BEEF-vdW run on Cd2BaCs2Se4 [C2/m, #12], ε_[100] = +3.6%, uniaxial finished: computed smallest direct gap = 1.383 eV
BEEF-vdW run on RbGaTe2 [I4/mcm] finished: formation energy = -0.73 eV/atom
PET-OMAD-S (machine-learned potential) run on HfZr3Pd8 [Immm] finished: formation energy = -0.78 eV/atom
HSE06 run on Ga4InCuS8 [P-42m, #111] finished: computed smallest direct gap = 2.141 eV
HSE06 run on RhV7 [Im-3m, #229] (remark: doubtful: it includes the strain energy of another functional's geometry) finished: formation energy = -0.23 eV/atom
optPBE-vdW run on orthorhombic black P, sheared by +1.5% between the [100] and [001] axes (remark: without LO-TO splitting) finished: highest zone-center phonon frequency = 451 cm-1; vs lab value: unstrained P (orthorhombic A17 black phosphorus, Cmce): highest zone-centre phonon 467 cm⁻¹ (Raman)
PBEsol run on Ru2NbTi [P4/mmm, #123] (remark: without LO-TO splitting) finished: highest zone-center phonon frequency = 258 cm-1
HSE06 run on Au2Mn [I4/mmm, #139] finished: volume = 17.1 Å³/atom